Formula  Symmetry  Functional  Average volume per atom [Å³/atom]  measured
MoCl2  P-1  r²SCAN+U+rVV10  25.6  MoCl2 (Cmce): volume 24.79 Å³/atom (diffraction)